LaCu2AsP [Fmm2] / DFT-PBEsol / volume: 17.3 Å³/atom
C30H36Br2N2O4 [P-1], at a pressure of 1 GPa / rVV10 (remark: doubtful: the cell isn't fully relaxed) / volume: 8.6 Å³/atom; vs observed: C30H36Br2N2O4 (P-1) at ambient pressure: volume = 9.52 Å³/atom (153 K, diffraction)
intermetallic LaCuIn [P6_3/mmc] / DFT-r2SCAN (remark: doubtful: the cell's symmetry or starting geometry may have kept it from a lower structure) / volume: 24.8 Å³/atom
iron iridium nitride Fe3IrN [Pm-3m] / DFT-r2SCAN (remark: doubtful) / volume: 11.3 Å³/atom